Simulation summary

* lead molybdate in P2<sub>1</sub>3: HSE computed band-gap energy 5.12 eV
* AsPSe3 in P21/c: HSE computed band-gap energy 2.31 eV
* V<sub>3</sub>B<sub>2</sub> in P4/mbm: r²SCAN computed band-gap energy 0.00 eV [experiment: band gap = 0 eV (metallic, no gap)]
* Li2GeO3 in Cmc21: HSE computed band-gap energy 5.67 eV [experiment: optical gap = 6.0 eV]
* BiMn<sub>2</sub>O<sub>6</sub> in C2/m: r2SCAN+U computed band-gap energy 0.00 eV
* potassium hexachlorohafnate in I4/m: r2SCAN+rVV10 computed band-gap energy 4.59 eV
* NpTe2 in Immm: r²SCAN computed band-gap energy 0.00 eV
* Ca<sub>3</sub>Mg<sub>2</sub>Sb<sub>2</sub>Te<sub>2</sub> in R-3m: HSE computed band-gap energy 1.77 eV
* zircon-type hafnium silicate: r²SCAN computed band-gap energy 6.00 eV [experiment: HfSiO4 (amorphous): band gap = 6.0 eV]
* CdSb<sub>2</sub>O<sub>4</sub> in P2/m: HSE computed band-gap energy 3.32 eV
* BiSbCl<sub>6</sub> in P3: HSE06+D3 computed band-gap energy 4.52 eV
* Cs2PtH6 in Fm-3m: HSE computed band-gap energy 4.89 eV
* BePdF<sub>4</sub> in C2/c: r²SCAN computed band-gap energy 1.84 eV
* BaAs<sub>4</sub>O<sub>7</sub> in P6/mmm: HSE computed band-gap energy 1.68 eV
* MgAlB<sub>4</sub> in P6/mmm: r²SCAN computed band-gap energy 0.00 eV [experiment: MgAlB4 (phase not stated): band gap = 0 eV (a metal, no gap)]
* calcium tellurite in R-3: HSE06+D3 computed band-gap energy 4.65 eV
* chalcopyrite copper aluminum ditelluride: r2SCAN+rVV10 computed band-gap energy 1.69 eV [experiment: band gap = 2.06 eV (chalcopyrite, 300 K)]
* RbLiO in P4/nmm: HSE06+D3 computed band-gap energy 4.49 eV
* InGaS<sub>3</sub> in Cmc2<sub>1</sub>: r2SCAN+rVV10 computed band-gap energy 2.25 eV [experiment: InGaS3 (P61): band gap = 2.73 eV (imaging spectroscopic ellipsometry)]
* LiErS<sub>2</sub> in R-3m: HSE (remark: 4f levels left out) computed band-gap energy 2.92 eV
* arsenic oxychloride in P4/nmm: HSE computed band-gap energy 2.64 eV
* Sc2S3 in R-3c: HSE computed band-gap energy 2.59 eV [experiment: Sc2S3 (Fddd): band gap = 2.8 eV]
* CoBe<sub>7</sub>Al<sub>4</sub> in R-3m: r²SCAN computed band-gap energy 0.00 eV
* Ba2PtH in P-3m1: r2SCAN+rVV10 computed band-gap energy 0.00 eV